Simulation summary

PBE+U run on monoclinic Cs2Mn2O3 (P2_1/c) finished: average volume per atom = 19.3 Å³/atom
HSE06@PBE run on monoclinic SnSiGe2O8 (P2/m) finished: computed energy band gap = 3.21 eV
vdW-DF2 run on FeAlF5 (Immm), +1.5% uniaxial strain along [010] finished: magnetization M = 0.57 μB per atom
HSE06@PBE run on willemite-II Si3N4, +1.6% [001] uniaxial strain finished: computed energy band gap = 5.50 eV; vs measured: unstrained Si3N4 (amorphous): band gap 5.0 eV (approximate value)
SCAN run on orthorhombic CrAs (Pnma) finished: computed energy band gap = 0.00 eV; vs measured: band gap 0 eV (a metal, no gap)
MACE-MPA-0 (machine-learned potential) run on tetragonal Mg2CdZnO4 (I4/mmm) finished: compression modulus = 144 GPa
DFT-PBEsol run on HfVO4 (P-421m), spins alternating (100) planes finished: magnetization M = 0.00 μB per atom
MACE-MPA-0+D3(BJ) (machine-learned potential) run on HfGeSi2O8 (Pmmm), at 20 GPa finished: average volume per atom = 8.9 Å³/atom
CHGNet 0.3.0 (machine-learned potential) run on trigonal Hg2Zn2SeSTe2 (P3m1), -1.5% [0001] uniaxial strain finished: strain energy Es = 0.670 meV per atom, uniaxial tensile stress (negative in compression) = -0.504 GPa
DFT (LDA) run on tetragonal Zn2SSe (P4/mmm), P = 2 GPa finished: unit-cell edge length a = 3.584 Å, c-axis lattice parameter = 5.083 Å, density = 6.148 g cm⁻³, average nearest-neighbor distance ⟨dNN⟩ = 2.535 Å, mean Zn-site bond distance (CN = 6) = 2.537 Å
vdW-DF-C09 run on tetragonal PtCoAl2 (P4/mmm) finished: magnetization M = 0.17 μB per atom
PW91 run on hexagonal CrFeB4 (P-6m2), -1% [1-100] uniaxial strain finished: density of states within about 0.2 eV of the Fermi energy = 0.473 states/eV per atom
DFT-PBEsol run on tetragonal Hf3ZrO8 (P-42m), (001)-plane biaxial strain: -1.2% finished: lowest Γ-point phonon frequency excluding acoustic modes (imaginary reported as negative) = 87.88 cm^-1
DFT-PBEsol run on Ba3HfZr2O9 (Cmmm), -1.5% biaxial strain in the (001) plane finished: average volume per atom = 14.3 Å³/atom
PET-OMat-S (machine-learned potential) run on trigonal Pt2NiSi6 (P-3m1) finished: formation energy = -0.38 eV/atom
PET-OMAD-S (machine-learned potential) run on δ′-Ti2N, (001)-plane biaxial strain: +3% finished: strain energy Es = 24.84 meV per atom, mean biaxial stress (tension positive) = 9.894 GPa
DFT-PBE run on ReO3-type AlF3, +3% [001] uniaxial strain finished: strain energy Es = 8.626 meV per atom, uniaxial tensile stress (negative in compression) = 7.391 GPa
SevenNet-0 (machine-learned potential) run on rhombohedral AgLiNb2O6 (R3) finished: formation energy = -2.14 eV/atom
DFT-r2SCAN run on tetragonal TiNi4As2 (P4_2/mnm) finished: density of states within about 0.4 eV of the Fermi energy = 0.764 states/eV per atom
DFT-r2SCAN run on rhombohedral In5GaN6 (R3) finished: density = 6.780 g cm⁻³, average nearest-neighbor distance ⟨dNN⟩ = 2.071 Å, unit-cell edge length a = 6.045 Å, c-axis lattice parameter = 16.90 Å, mean Ga-site bond distance (CN = 4) = 1.982 Å
optB88-vdW run on tetragonal Li2SrSnS4 (I-42m), P = 3 GPa finished: electron band mass = 0.76 m₀
DFT-PBEsol run on tetragonal CoNi2Al3 (P4/mmm), (001)-plane biaxial strain: +2% finished: density of states within about 0.4 eV of the Fermi energy = 0.487 states/eV per atom, spin polarization P close to the Fermi level = 5.55 %, maximum atom-resolved spin moment = 0.415 Bohr magnetons, strain energy Es = 6.439 meV per atom, mean biaxial stress (tension positive) = 4.488 GPa
DFT-PBEsol run on trigonal CuCo2MnGe2 (P-3m1) finished: formation energy = -0.13 eV/atom
DFT-PBEsol run on orthorhombic GeNb3C3Sn (Pmm2) finished: formation energy = 0.45 eV/atom